Calculated properties

Formula; Symmetry; Case; Theory; Remark; Result; measured
Ca3Ge2Hg2Sr; P-4m2; -; DFT-HSE06; -; formation energy from the elements -0.6 eV atom⁻¹; -
MoPd3; I4/mmm; -; MACE-MPA-0 (machine-learned potential); -; "shear modulus (VRH average) 90.64 GPa; isotropic Young's modulus in the Voigt–Reuss–Hill (VRH) scheme 236.7 GPa; c11 281.0 GPa; c12 169.1 GPa; c13 159.1 GPa; c33 288.6 GPa"; -
CoNZn3; P4/mmm; +2% uniaxial strain along [001], other dimensions held; DFT-PBEsol; -; "electronic density of states near the Fermi level (within about 0.2 eV) 0.384 states/eV per atom; DOS spin polarization near E_F -5.48 %; largest atomic spin magnetic moment 0.607 μ_B; strain-induced change in total energy 4.886 meV/atom; uniaxial stress σ (positive in tension) 6.125 GPa"; -
YCoAl5; P4/mmm; +3% uniaxial strain along [100]; DFT-HSE06; -; lowest zone-center optical phonon frequency (negative if imaginary) 147.3 1/cm; -
ordered Ga0.75Al0.25Sb; Amm2; -; SOGGA; -; lowest zone-center optical phonon frequency (negative if imaginary) 37.31 1/cm; -
AsISr2; R-3m; -; DFT-HSE06; -; computed VBM–CBM gap 2.2 eV; -
MnAl; Pm-3m; +1% biaxial strain in the (111) plane; SCAN+rVV10; -; "electronic density of states near the Fermi level (within about 0.2 eV) 0.517 states/eV per atom; mean magnitude of the group velocity on the Fermi surface 5.239 10⁵ m/s; DOS spin polarization near E_F -46.19 %; largest atomic spin magnetic moment 3.368 μ_B; strain-induced change in total energy 3.239 meV/atom; avg. in-plane stress (+ = tension) 3.630 GPa"; unstrained MnAl (τ, P4/mmm): ordered moment = 1.94 μB (for Mn)
Al4As4GaInP2; Cm; -; DFT-PBEsol; -; K_0 73 GPa; -
Nb3S3SeTe2; Cm; -; rVV10; -; electronic density of states near the Fermi level (within about 0.2 eV) 0.920 states/eV per atom; -
BeZnSe2; P3m1; -4.5% uniaxial strain along [0001]; DFT-PBEsol; without LO-TO splitting; top zone-centre optical mode 534 1/cm; -
AgKO4Zn3; Cm; -; MACE-MPA-0 (machine-learned potential); -; "shear modulus (VRH average) 23.00 GPa; isotropic Young's modulus in the Voigt–Reuss–Hill (VRH) scheme 62.48 GPa; Poisson's ratio (Voigt–Reuss–Hill average) 0.358; longitudinal acoustic velocity (polycrystalline average) 4.455 km/s; transverse elastic wave velocity in the polycrystal 2.093 km/s; Debye temperature from elastic wave velocities 288.9 K"; -
CuGaSnTe4; I-4; on the lattice of CuAlSnTe4; DFT-PBEsol; -; lowest zone-center optical phonon frequency (negative if imaginary) 50.34 1/cm; -
BeS2Zn; Pmc2_1; -; DFT-PBEsol; -; volume per atom 17 A^3/atom; -
NbSnPtS6; P3m1; -; HSE06+D3(BJ); -; volume per atom 19 A^3/atom; -
CuGeHgNaSSe3; P1; on the lattice of NaCuHgSnSSe3; PBEsol0; -; computed direct band gap 1.517 eV; -
NiP3Si2; Imm2; -; DFT-PBEsol; -; intrinsic resistivity at 300 K 33 micro-ohm cm; -
platinum; -; +3% uniaxial strain along [001]; PET-OMat-S (machine-learned potential); -; volume per atom 16 A^3/atom; unstrained Pt (Fm-3m): volume = 15.08 Å³/atom (diffraction)
KNbO6Y2; C2/m; -; DFT-PBEsol; -; static ε_r 15; -
AgAl4Au4Sr2Zn; C2/m; at 1 GPa; r²SCAN+D4; -; volume per atom 20 A^3/atom; -
BiF6RbZn; P312; -; PET-MAD-S 1.6 (machine-learned potential); -; volume per atom 19 A^3/atom; -
GaMn4Pb4Zn3; Amm2; -; DFT (LDA); not the ground state; magnetic moment 1.2 μB per atom; -
AlIrLiTa; F-43m; -; PET-MAD-S 1.6 (machine-learned potential); -; K_0 186 GPa; -
MgCd3Te3Se; Pm; -; DFT-PBEsol; doubtful; static ε_r 10; -
HgO8W2Zn3; P1; +2.4% uniaxial strain along [001]; DFT-r2SCAN; without LO-TO splitting; top zone-centre optical mode 902 1/cm; -